Simulation summary

Crystal & Space group & Case & Functional & Remark & Result & experimental value \\
\hline
ZnSiO$_3$ & Imm2, orthorhombic & started as Imm2 & r2SCAN+rVV10 & doubtful: it includes the strain energy of another functional's geometry & formation energy -2.4 eV per atom & ZnSiO3 (phase not stated): formation enthalpy -1260 kJ/mol (298 K) \\
Fe-Pt-Pd compound Fe$_2$PtPd$_9$ & P4/mmm, tetragonal & - & PET-OMat-S (machine-learned potential) & - & shear modulus (Hill average) 60.85 GPa; Young's modulus (Hill average) 160.8 GPa; elastic constant C11 196.3 GPa; elastic constant C12 129.2 GPa; elastic constant C13 125.5 GPa; elastic constant C33 197.9 GPa & - \\
hexagonal close-packed Ti & - & -1.6% biaxial strain in the (0001) plane & vdW-DF-C09 & without LO-TO splitting & highest zone-center phonon 201 cm⁻¹ & - \\
HfPtS$_2$Se$_2$ & - & 2D slab & HSE03 & - & electron affinity 4.8 eV & - \\
InGa$_3$As$_2$Sb$_2$ & Pm, monoclinic & -3% biaxial strain in the (001) plane & PBE & - & volume 27 Å³ per atom & - \\
monoclinic LiYO$_2$ & - & -3.6% uniaxial strain along [010] & PBEsol & - & lattice constant a 6.239 Å; lattice constant b 5.872 Å; lattice constant c 6.366 Å; density 4.199 g/cm³; mean distance to the nearest neighbour 1.955 Å; shortest distance from Y to its first shell of neighbours 2.190 Å & LiYO2 (P21/c): a = 6.116, b = 6.189, c = 6.197 Å (structure determination, on the paper's own axes); unstrained LiYO2 (phase not stated): density 4.12 g/cm³ \\
bcc Fe & Im-3m & - & PBE & - & elastic constant C12 146.5 GPa; elastic constant C44 95.52 GPa; largest spin moment on one atom 2.291 μB; Poisson's ratio (Hill average) 0.313; longitudinal speed of sound in a polycrystal 6.032 km/s; transverse speed of sound in a polycrystal 3.150 km/s & C12 135 GPa (α, single crystal, 298 K), C44 116 GPa (α, 298 K), ordered moment 2.18 μB (for Fe, spin moment, 3d plus 4s, neutron diffraction), Poisson's ratio 0.29 (polycrystal, 295 K), longitudinal speed of sound 6 km/s, transverse speed of sound 3.224 km/s (293 K) \\
Ta$_3$CN$_2$ & Pmm2, orthorhombic & -2.4% uniaxial strain along [100] & SCAN & - & density of states within about 0.4 eV of the Fermi level 0.223 states/eV per atom; energy relative to the unstrained cell 14.56 meV/atom; uniaxial stress, positive in tension -16.56 GPa & - \\
Fe-Co-Pd-Ni compound FeCoPdNi & Pmmm, orthorhombic & on the lattice of FePtPdNi & PBEsol & - & magnetic moment 1.4 μB per atom & unstrained Fe0.25Co0.25Ni0.25Pd0.25 (alloy, Fm-3m): saturation moment per atom 1.458 μB (50 K, isothermal magnetization curve) \\
alpha-GaN & - & - & Tersoff (force field) & without LO-TO splitting & highest zone-center phonon 788 cm⁻¹ & highest zone-centre phonon 692 cm⁻¹ (300 K, inelastic x-ray scattering) \\
ordered Mo$_2$Se$_{0.75}$Te$_{0.25}$ & P3m1, trigonal & - & LDA & - & formation energy 0.2 eV per atom & - \\
face-centered cubic Al & - & at 9 GPa & rSCAN & - & volume 15 Å³ per atom & Al (Fm-3m) at ambient pressure: volume 16.60 Å³/atom (diffraction) \\
ordered Hf$_{0.75}$Zr$_{0.25}$N & Pm-3m, cubic & - & PET-OMAD-S (machine-learned potential) & - & volume 11 Å³ per atom & - \\
lithium iron oxide (Li$_2$FeO$_3$) & C2/m, monoclinic & +2% biaxial strain in the (001) plane, other dimensions held & vdW-DF & - & magnetic moment 0.3 μB per atom & - \\
CaPbHfTiO$_6$ & I-4, tetragonal & -1% biaxial strain in the (110) plane & PET-MAD-S 1.6+D3(BJ) (machine-learned potential) & - & energy relative to the unstrained cell 3.000 meV/atom; mean in-plane stress, positive in tension -3.978 GPa & - \\
strontium copper oxide (SrCu$_2$O$_2$) & I4$_1$/amd, tetragonal & - & PET-OMAD-S (machine-learned potential) & - & volume 14 Å³ per atom & - \\
ordered WSe$_{1.5}$S$_{0.5}$ & - & 2D slab, -1% biaxial strain in its plane & Stillinger-Weber (force field) & - & lowest optical phonon at the zone centre (negative if imaginary) 120.3 cm⁻¹ & - \\
vacancy-ordered double perovskite Cs2PdCl6 & Fm-3m & on the lattice of Cs2PdBr6 & PBEsol & - & lowest optical phonon at the zone centre (negative if imaginary) 37.93 cm⁻¹ & - \\
TiTaO4 & P-4m2 & - & PBE & - & lowest optical phonon at the zone centre (negative if imaginary) -168.2 cm⁻¹ & - \\
indium aluminum gallium phosphide (In$_2$AlGaP$_4$) & P3m1, trigonal & - & PBEsol & - & volume 23 Å³ per atom & - \\
HgZnSeTe & P3m1, trigonal & - & PBEsol & - & density 6.923 g/cm³; mean distance to the nearest neighbour 2.593 Å; lattice constant a 4.280 Å; lattice constant c 7.145 Å; mean distance from the Hg site to its 4 nearest neighbours 2.727 Å & - \\
TiSi$_3$C$_4$ & Pmm2, orthorhombic & - & rev-vdW-DF2 & - & calculated band gap 0.0 eV & - \\
magnesium scandium selenide (MgSc$_2$Se$_4$) & - & 2D slab & WC & - & electron affinity 4.2 eV & - \\
SnGeSi2O8 & Immm & +2% uniaxial strain along [100] & r2SCAN & - & calculated band gap 3.2 eV & - \\
CsGaSeTe & Pmm2, orthorhombic & on the lattice of CsScSeTe & LDA & - & density of states within about 0.2 eV of the Fermi level 0.290 states/eV per atom; mean Fermi velocity 2.519 10⁵ m/s & - \\
ordered GaTe$_{0.25}$Se$_{0.75}$ & P3m1, trigonal & - & r2SCAN+D3(BJ) & - & density 5.145 g/cm³; mean distance to the nearest neighbour 2.470 Å; lattice constant a 3.837 Å; lattice constant c 32.58 Å & - \\
Sb2SeTe2 & - & sheet & PBEsol+SOC & doubtful & electron affinity 4.8 eV & - \\
ideal beta-cristobalite GeO$_2$ & Fd-3m, cubic & - & WC & - & volume 22 Å³ per atom & GeO2 (P42/mnm): volume 9.26 Å³/atom (diffraction) \\
Pd-Au-In compound Pd$_2$AuIn & Fm-3m, cubic & - & vdW-DF-cx & - & density of states within about 0.2 eV of the Fermi level 0.376 states/eV per atom; mean Fermi velocity 9.176 10⁵ m/s & - \\
Fe-Co-Pt-Ni compound Fe$_3$CoPtNi & P3m1, trigonal & - & LDA & - & magnetic moment 1.6 μB per atom & - \\
Ca$_2$TiSiO$_6$ & P4/mmm, tetragonal & -2.25% uniaxial strain along [001] & PBE & - & energy relative to the unstrained cell 4.935 meV/atom; uniaxial stress, positive in tension -6.613 GPa & - \\
Al-Cu compound AlCu & R-3m, rhombohedral & - & PBE & - & density of states within about 0.2 eV of the Fermi level 0.351 states/eV per atom & - \\